First-principles data

r²SCAN run on Cs2PdHgCl6 (space group I4/mmm) finished: volume per atom = 30.2 Å^3/atom [measured: volume = 30.03 Å³/atom (diffraction)]
MS0 run on In3GaScAlP6 (space group C2) finished: volume per atom = 24.1 Å^3/atom
r2SCAN+D3(BJ)-ATM run on CsRbAu2O2 (space group Immm) finished: volume per atom = 25.1 Å^3/atom
r²SCAN run on MgGaAlSe2Te2 (space group C2) finished: volume per atom = 29.1 Å^3/atom
PET-OMAD-S (machine-learned potential) run on KNaCa2Br6 (space group R3) finished: volume per atom = 32.4 Å^3/atom
r²SCAN run on Sr2RuCuO6 (space group R3) (remark: doubtful: the cell isn't fully relaxed) finished: volume per atom = 12.0 Å^3/atom
r²SCAN run on Mg2Cd4SSe5 (space group P1) finished: volume per atom = 27.3 Å^3/atom
GGA-PBEsol run on BaZrNb2O8 (space group P-3m1) finished: volume per atom = 17.9 Å^3/atom